DFT results

When trigonal Co₂Ag (P3̄m1) is calculated with PET-OMat-S (machine-learned potential), the K_0 is 141 GPa.

We ran PET-OMAD-S (machine-learned potential) on sulvanite-type Cu₃TaTe₄ and found that its K_0 is 32 GPa.

We ran SevenNet-l3i5 (machine-learned potential) on trigonal K₃Ta₂NbO₉ (P3̄m1) and found that its K_0 is 181 GPa.

When CsCl-type RuSi (Pm3̄m) is calculated with RPBE, the K_0 is 249 GPa.

When cubic SnGe₇ (P4̄3m) (on the lattice of SnSi7) is calculated with PET-OMAD-S (machine-learned potential), the K_0 is 101 GPa.

We ran PET-OMat-S+D3(BJ) (machine-learned potential) on monoclinic Cs₆ZnSnTe₆ (Cm) and found that its K_0 is 12 GPa.

We ran optB88-vdW on cubic YGa₃ (Pm3̄m) and found that its K_0 is 67 GPa.

We ran PET-OMAD-S (machine-learned potential) on HfMoC (P3m1) and found that its K_0 is 204 GPa.

When Mn4Te3Se (R-3m) is calculated with MACE-MPA-0 (machine-learned potential), the K_0 is 45 GPa.

When zinc-blende SiGe is calculated with LAK, the K_0 is 81 GPa.

When orthorhombic In₂GaAlSb₄ (Pmm2) is calculated with DFT (PBEsol), the K_0 is 45 GPa.

We ran DFT (PBE) on cubic PtSi (Fm3̄m) and found that its K_0 is 165 GPa.

We ran r2SCAN meta-GGA on WC-type NbN (P6̄m2) and found that its K_0 is 332 GPa. In the lab, NbN (hexagonal epsilon-NbN, P63/mmc) shows a bulk modulus of 360 GPa (powder, synchrotron XRD in diamond-anvil cell).

We ran DFT (PBEsol) on cubic Au₃Pd (Pm3̄m) (on the lattice of Au3Cu) and found that its K_0 is 223 GPa.

When In2GaPAs2 (P3m1) is calculated with DFT (PBE), the K_0 is 55 GPa.

When Ni2Si (Fm-3m) is calculated with r2SCAN meta-GGA, the K_0 is 185 GPa. When Ni2Si (orthorhombic Pbnm, Pnma) is measured, the bulk modulus is 147 GPa (x-ray diffraction).